Calculated properties

HSE06@PBE gives an atomically thin sheet of orthorhombic Sb$_2$Te$_3$ (Pnma, No. 62) (2-layer slab) a conduction band minimum below the vacuum level of 3.90 eV.

GGA-PBEsol predicts that neutral V$_\text{Zn}$ in rhombohedral Al$_3$GaZn$_2$O$_8$ (R-3m, No. 166) (supercell size: 28 atoms) has an average outward displacement of the defect's nearest neighbors of 0.085 angstrom and a max. displacement of host atoms of 0.106 angstrom.

TPSS predicts that Bi$_\text{Sn}$ in tetragonal SnGeO$_4$ (P-42$_1$m, No. 113) (1 of 4 replaced) has a theoretical widest gap in the density of states around E$_F$ of 0.535 eV and a theoretical energy separation between the highest filled and lowest empty states of 0.000 eV.

LDA gives an atomically thin sheet of hexagonal WS$_2$ (P6$_3$/mmc, No. 194) (1-layer-thick film) an effective mass of electrons of 0.31 m0.

LDA gives a (001) slab of beta-Co (8.7-Å-thick slab) a net magnetic moment μ of 1.64 Bohr magnetons per atom.

GGA-PBEsol gives a (001) slab of tetragonal ReAgO$_4$ (I4$_1$/a, No. 88) (5.7-Å-thick slab) a theoretical band gap of 1.75 eV.

GGA-PBEsol gives rhombohedral Ta$_2$LiNaO$_6$ (R3, No. 146) an elastic-constant Debye temperature T$_D$ of 496.5 K.

LDA gives Sn$_\text{In}$ in tetragonal In$_2$Pd$_8$Se (P4/mmm, No. 123) (Sn doping level: 25%) a density of states N(E) averaged over approximately E$_F$ ± 0.4 eV of 0.353 states/eV per atom.

HSE06@PBE predicts that a (001) film of PbS (about 12 Å thick, with Sn for the outermost Pb) has a conduction band minimum below the vacuum level of 3.35 eV.

GGA-PBEsol predicts that L12 NbCo3 (Pm-3m) has a formation energy from the elements of -0.21 eV/atom. Experimentally, NbCo3 (phase not stated) has a formation enthalpy of -14.1 kcal/mol (298 K).

EAM (force field) gives a (110) slab of tetragonal Au$_2$NiPd (P4/mmm, No. 123) (8.3-Å-thick slab) an E$_{surf}$ of 1.32 J/m^2.

GGA-PBEsol predicts that a neutral Zn-on-Mg antisite (site 2 of 2) in MgZn2O3 (Cm) (36-atom cell) has a theoretical widest gap in the density of states around E$_F$ of 1.216 eV and a theoretical energy separation between the highest filled and lowest empty states of 1.216 eV. In experiments on MgZn2O3 (alloy, P63mc), the band gap is 3.99 eV (film, optical transmission).

GGA-PBE predicts that the (100) surface of BiVO4 (P4/nbm) (11.2 Å film) has an E$_{vac}$ − E$_{VBM}$ of 7.16 eV.

LDA predicts that Ga$_\text{Si}$ (next to 4 Mo, 5 Si and 1 W) in orthorhombic Mo$_2$WSi$_6$ (C222, No. 21) (1 of 24 replaced) (remark: doubtful: it includes the strain energy of another functional's geometry) has a substitutional energy of 0.17 eV.

GGA-PBEsol gives a neutral N vacancy (next to 3 Si) in Ge3Si3N8 (R3) (28-atom cell) a total magnetic moment per cell of 1 μB and a largest atomic spin magnetic moment of 0.097 μB.

optB88-vdW predicts that Hf$_\text{Zr}$ (site 3 of 3) in monoclinic TiZr$_2$N$_3$ (P2/m, No. 10) (1 of 8 replaced) has a density of states N(E) averaged over approximately E$_F$ ± 0.4 eV of 0.393 states/eV per atom.

PBE+D3(BJ) gives an atomically thin sheet of monoclinic Mo$_2$S$_3$Se (C2/m, No. 12) (1-layer-thick film) (remark: doubtful) a conduction band minimum below the vacuum level of 4.27 eV.

PET-MAD-S 1.6 (machine-learned potential) gives trigonal Cd$_2$PI (P3m1, No. 156) a lowest zone-center optical phonon frequency (negative if imaginary) of 33.28 cm^-1.

AM05 predicts that neutral V$_\text{Zr}$ (4-fold site) in tetragonal TiZr$_2$HfO$_8$ (I-4, No. 82) (vs. pure elements, 24 atoms/cell) (remark: doubtful: it includes the strain energy of another functional's geometry) has an E$_{form}$ of 15.02 eV.

HSE06@PBE gives an atomically thin sheet of rhombohedral Sb$_2$SeTe$_2$ (R3m, No. 160) (2-layer slab) (remark: doubtful) an E$_{vac}$ − E$_{VBM}$ of 4.50 eV.

r²SCAN predicts that monoclinic Zn$_3$HgTe$_4$ (Cm, No. 8) has a ρ of 6.232 g/cm^3, an average distance from each atom to its closest neighbor of 2.672 angstrom, a unit-cell edge length a of 16.34 angstrom, a b-axis lattice constant of 4.385 angstrom, a cell parameter along the c axis of 7.611 angstrom and a conventional unit cell angle β of 117.6 deg.

r²SCAN gives orthorhombic BiMg$_2$Sb$_3$O$_{12}$ (Cmm2, No. 35) a bulk elastic modulus of 174 GPa.

PET-OMAD-S+D3(BJ) (machine-learned potential) gives triclinic Sb$_4$SeS$_2$Te$_3$ (P1, No. 1) a bulk elastic modulus of 47 GPa.

GGA-PBEsol gives Pt substituting for Ir (site 1 of 2) in HfTiIr2Si4 (Pm) (1 in 8) a substitutional energy of -0.09 eV.

PBE+D3(BJ) gives TaNbW2Se6S2 (Pm) a cell volume per atom of 19.9 Å³ per atom.

RPBE+D3(BJ) predicts that a sheet of Sb4SeTe5 (Cm) (2 layers) (remark: doubtful) has an E$_{vac}$ − E$_{VBM}$ of 4.84 eV.

r²SCAN predicts that Mg2CdZnS3O (Pm) (remark: doubtful: it includes the strain energy of another functional's geometry) has a formation energy from the elements of -1.46 eV/atom.

GGA-PBE predicts that the (010) surface of Zr2TiNbN4 (C2/m) (6.3 Å film) has an E$_{surf}$ of 2.46 J/m^2.

GGA-PBEsol gives neutral V$_\text{N}$ (next to 3 Si) in tetragonal HfSi$_5$N$_8$ (I-4, No. 82) (supercell size: 28 atoms) a theoretical widest gap in the density of states around E$_F$ of 1.219 eV and a theoretical energy separation between the highest filled and lowest empty states of 0.115 eV.

LDA gives a (10-10) slab of trigonal SnRb$_2$F$_6$ (P-3m1, No. 164) (16.1-Å-thick slab) a conduction band minimum below the vacuum level of 2.61 eV.

r2SCAN+D3(BJ) gives a (11-20) slab of rhombohedral Al$_2$Ga$_3$P$_5$ (R3m, No. 160) (5.8-Å-thick slab) an E$_{vac}$ − E$_{VBM}$ of 5.78 eV.

r²SCAN predicts that neutral V$_\text{N}$ (site 1 of 2) in triclinic In$_4$N$_2$PSb (P1, No. 1) (supercell size: 32 atoms) has an average outward displacement of the defect's nearest neighbors of -0.166 angstrom and a max. displacement of host atoms of 1.620 angstrom.